Computed values

DFT-PBE run on TiCu₃AgS₄ (P4̄3m, cubic) finished: magnetic moment = 0.00 μB per atom
DFT (r2SCAN) run on Be₁₂C₃N₄ (R3, rhombohedral) finished: crystallographic density D_x = 2.57 g/cc, crystal binding energy relative to isolated atoms = 5.29 eV per atom
r2SCAN+U run on MnF₃ (Cmmm, orthorhombic) finished: ΔH_f = -2.71 eV per atom [measured: MnF3 (C2/c): formation enthalpy -1071.1 kJ/mol (298 K)]
hybrid DFT (HSE06) run on Mg₂CaN₂ (P3̄m1, trigonal) finished: magnetic moment = 0.00 μB per atom
r2SCAN+U+rVV10 run on Cs3Mn2Cl9 (P1) finished: ΔH_f = -1.79 eV per atom
DFT (r2SCAN) run on CrCl2 (Cc) finished: average volume per atom = 23.3 Å3/atom [measured: CrCl2 (Pnnm): volume 23.00 Å³/atom (diffraction)]
DFT-PBE run on Ti₂HoB₆ (P6/mmm, hexagonal) (remark: 4f moments left out) finished: magnetic moment = 0.00 μB per atom
DFT (r2SCAN) run on PdNiCo₆ (P6₃/mmc, hexagonal) finished: ΔH_f = 0.03 eV per atom